Simulation summary

DFT-PBE run on InAl3Sb4 (#6), keeping the InGa3Sb4 lattice finished: mean nearest-neighbor separation = 2.711 angstrom, mean Al-site bond distance (CN = 4) = 2.709 angstrom
PET-MAD-S 1.6 (machine-learned potential) run on In4S3Se3 (#155), -1.2% biaxial strain parallel to (10-10) finished: strain energy = 1.996 meV per atom, direction-averaged in-plane stress σ_ip (positive for tension) = -1.140 GPa
PET-MAD-S 1.6 (machine-learned potential) run on sphalerite-type cadmium telluride, under uniaxial strain of -4.5% in the [111] direction (remark: without LO-TO splitting) finished: maximum zone-center phonon frequency (no LO-TO splitting) = 141 cm-1; vs expt.: unstrained CdTe (F-43m): highest zone-centre phonon 141 cm⁻¹ (Raman scattering)
RPBE run on Ag5CuSn2 (Pm), +1% uniaxial strain along [001] finished: near-Fermi-level density of states (DOS, window half-width ≈ 0.2 eV) = 0.252 states/eV per atom